DFT results

crystal  symmetry  system  functional  remark  result  measured
Rb2AgVSe4  Fddd  (100) surface, 5.9 Å film  r2SCAN+rVV10  -  ionization potential (IP) 4.0 eV  -
orthorhombic ordered Cd0.25Hg0.75As2  C222, No. 21  -  PET-OMat-S (machine-learned potential)  -  volume per atom 27 Å^3/atom  -
FePtPdNi5  Amm2  Ga substituting for Pt, 1 in 4  optPBE-vdW  doubtful: the average over energy may be far from the value at the Fermi level itself, and can even change the other way  electron spin polarization in an energy window around EF -44.58 %  -
tetragonal W5Ta4  I4/mmm, No. 139  -  WC  -  DOS near EF (about ±0.4 eV) 0.639 states/eV per atom  -
cubic LiMgN(110) slab  F-43m, No. 216  film thickness 7.0 Å  sX-LDA  -  calculated energy gap 1.9 eV  bulk LiMgN (alloy, Fm-3m): band gap = 3.2 eV (photoacoustic spectroscopy)
palmierite-type Sr3V2O8  -  point defect Ce_V, 1/4 substitution  r2SCAN meta-GGA  doubtful  total magnetic moment per cell 0.125 Bohr magnetons; largest local spin magnetic moment μ_spin 0.033 Bohr magnetons  -
rhombohedral PbZrO3  R3c, No. 161  -  HSE06 hybrid DFT  -  G_VRH 60.48 GPa; VRH Young's modulus 143.0 GPa; second-order elastic constant C13 20.81 GPa; second-order elastic constant C44 50.04 GPa; speed of sound (shear waves, polycrystal) 2.771 km s⁻¹; Debye characteristic temperature from elastic data 371.9 K  -
ScTi3  Cmcm  -  r2SCAN meta-GGA  -  ΔHf 0.1 eV/atom  -
Pt3S2TeSe3  -  sheet  DFT-LDA  doubtful  ionization potential (IP) 5.7 eV  -
cubic TiMnFePt  F-43m, No. 216  -  DFT (PBEsol)  without LO-TO splitting  ω_max(Γ) 255 cm⁻¹  -
orthorhombic CsRbTlSb(100) slab  Imm2, No. 44  film thickness 4.6 Å  DFT (PBEsol)  -  calculated smallest valence-to-conduction band gap at the same k-point 0.805 eV  -
tetragonal LaSc2In3(110) slab  P4/mmm, No. 123  film thickness 10.2 Å  optB88-vdW  -  work function Φ 3.6 eV  -